First-principles data

1. UOTe (uranium oxytelluride) (P4/nmm): rVV10+U max. atomic spin moment ms 1.723 μB; vs experimental value: ordered moment = 2.7 μB (tetragonal, for U, neutron diffraction)
2. MnKSb (P4/nmm): DFT-PBEsol (remark: not the ground state) lattice parameter along the a axis 4.533 angstrom, c-axis length 8.143 angstrom, density 4.284 g/cm³, average nearest-neighbor distance 2.963 angstrom, minimum distance between any two atoms 2.707 angstrom; vs experimental value: a = 4.629 Å (powder, 11 K, neutron diffraction)
3. AlCo4Ti5 (P4/mmm): DFT-r2SCAN (remark: doubtful: it relaxed to a cell whose proportions differ from the given one's by over 8%) net magnetic moment μ 0.48 Bohr magnetons per atom
4. CuIr2Nb, (100) thin film, ~8 Å slab cut parallel to {110} of the tetragonal parent structure, with Ag occupying the outermost Cu sites: HSEsol+SOC electronic density of states near the Fermi level (within about 0.2 eV) 0.502 states/eV per atom
5. Hf3S4Te2 (C2/m), substitutional niobium impurity at the hafnium site (Nb_{Hf}) (5-fold site), 1 in every 9 substituted: r2SCAN+D3(BJ) ΔE_sub 2.39 eV
6. RbScHgBr6 (P312), (11-20) surface, 7.1 Å film: DFT-HSE06 average nearest-neighbor distance 2.652 angstrom, film thickness t from the outermost nuclear positions 6.643 angstrom, minimum distance between any two atoms 2.471 angstrom
7. ordered Cd0.25Hg0.25Zn0.5Te (I-4): DFT-PBEsol average volume per atom 31.0 Å³ per atom
8. (100)-oriented Sc5SiTe4 surface (I4/m), film 4.5 angstroms in thickness: DFT-r2SCAN work function φ 3.55 eV
9. CuC2N3 (copper(I) dicyanamide) (Cmcm), substitutional iridium impurity at the copper site (Ir_{Cu}), 1 in every 6 substituted: r2SCAN+D3(BJ)-ATM ΔE_sub 2.86 eV
10. (101)-oriented Au4NiY5 surface (P4/mmm), film 3.4 angstroms in thickness: DFT-r2SCAN theoretical band gap 0.00 eV
11. Ag3Pt3Te8 (R-3m), substitutional selenium impurity at the tellurium site (Se_{Te}) (next to 1 Ag and 3 Pt), 1 in every 16 substituted: DFT-r2SCAN electronic density of states near the Fermi level (within about 0.4 eV) 0.502 states/eV per atom
12. LuVO4 (P2/c), (001) surface, 7.6 Å film: DFT-r2SCAN valence band maximum below the vacuum level 7.67 eV
13. (11-20)-oriented ordered Mg0.4Cd0.6S0.2Te0.8 surface (R3m), film 8.9 angstroms in thickness: DFT-PBEsol valence band maximum below the vacuum level 5.53 eV
14. SnPt6Mg (P4/mmm), neutral platinum vacancy (V_{Pt}) (next to 4 Mg and 8 Pt), 32-atom supercell, referenced to the pure elements: mBEEF (remark: doubtful: it includes the strain energy of another functional's geometry) defect formation energy 2.47 eV
15. AuPd3Ca2 (R-3m): DFT-r2SCAN electronic density of states near the Fermi level (within about 0.4 eV) 0.402 states/eV per atom
16. AgNa2AsS4 (I-4): TASK theoretical band gap 1.98 eV
17. (010)-oriented AlCdAgTe3 surface (Cm), film 11.1 angstroms in thickness: DFT-HSE06 average nearest-neighbor distance 2.653 angstrom, film thickness t from the outermost nuclear positions 9.697 angstrom, minimum distance between any two atoms 2.533 angstrom
18. RuNi2Cu (P-6m2), (11-20) surface, 5.1 Å film: DFT-PBEsol electronic density of states near the Fermi level (within about 0.2 eV) 1.455 states/eV per atom, degree of spin polarisation around EF -22.53 %, max. atomic spin moment ms 0.588 μB
19. wolframite-type scandium niobate (P2/c): DFT-HSE06 theoretical widest band gap in the vicinity of the Fermi level 5.156 eV, theoretical ε(lowest unoccupied) − ε(highest occupied) 5.156 eV; vs experimental value: band gap = 4.8 eV (monoclinic wolframite-type, powder, UV-vis diffuse reflectance)
20. TiRh3 (Pm-3m), Bi substituting for Ti, 1 in 8: DFT-r2SCAN electronic density of states near the Fermi level (within about 0.4 eV) 0.802 states/eV per atom
21. (100)-oriented RhCuLaGe2 surface (I-4m2), film 6.3 angstroms in thickness: DFT-r2SCAN electronic density of states near the Fermi level (within about 0.2 eV) 0.533 states/eV per atom
22. Ti2KF7 (Cmmm), neutral fluorine vacancy (V_{F}) (site 1 of 3), periodic cell with 30 atoms: DFT-PBEsol electronic density of states near the Fermi level (within about 0.4 eV) 0.403 states/eV per atom, degree of spin polarisation around EF 98.86 %, net magnetic moment of the simulation cell (spin only) 7 μB, max. atomic spin moment ms 0.886 μB
23. CuPtZr4 (P4/mmm), neutral copper vacancy (V_{Cu}), 24-atom supercell, referenced to the pure elements: DFT-PBEsol defect formation energy 1.21 eV
24. A-site-ordered perovskite Cu3Fe4LuO12, substitutional nickel impurity at the copper site (Ni_{Cu}), 1 in every 6 substituted: DFT-r2SCAN (remark: doubtful) lattice parameter along the a axis 7.266 angstrom, average distance from the impurity site to the 4 nearest atoms 1.854 angstrom, relative change in volume per atom 0.007 %
25. LaVO4 (lanthanum vanadate) (I4_1/a), neutral lanthanum vacancy (Vac_{La}), periodic cell with 48 atoms: DFT-HSE06 theoretical widest band gap in the vicinity of the Fermi level 2.661 eV, net magnetic moment of the simulation cell (spin only) 3 μB, max. atomic spin moment ms 0.633 μB; vs experimental value: undoped LaVO4 (monoclinic monazite, P21/c): band gap = 3.5 eV (powder)
26. AlCuPtZr (F-43m): PET-OMAD-S (machine-learned potential) C11 173.2 GPa, C12 144.2 GPa, C44 -0.78 GPa
27. ScAlO3 perovskite (Pnma), (100) surface, 5.2 Å film: r2SCAN+D3(BJ) CBM depth below vacuum 2.51 eV
28. ordered Ba0.25Sr0.75PtTe (C2/m): DFT-r2SCAN E_form -1.25 eV/atom
29. (11-20)-oriented ThNa2F6 surface (P-31m), film 8.4 angstroms in thickness: HSE12+SOC CBM depth below vacuum 1.13 eV
30. LiHfPtAl (F-43m), Zn substituting for Al, 1 in 8: DFT-HSE06 theoretical widest band gap in the vicinity of the Fermi level 1.654 eV, theoretical ε(lowest unoccupied) − ε(highest occupied) 0.000 eV, max. atomic spin moment ms 0.098 μB
31. Ba2PtAl2 (R-3m): DFT-HSE06 theoretical band gap 0.00 eV
32. Al8Ni4Pt2IrCu (C2/m): PET-OMat-S (machine-learned potential) Hill-averaged shear modulus GH 41.12 GPa, Hill-averaged Young's modulus 113.9 GPa, ω_max(Γ) of the simulation cell 342.2 cm^-1, energy of mixing ΔE_mix (reference states: IrPtNi2Al4 and CuPtNi2Al4, both in space group R-3m) 0.913 meV atom⁻¹, νH 0.385, longitudinal wave velocity of the polycrystalline aggregate 5.036 km s⁻¹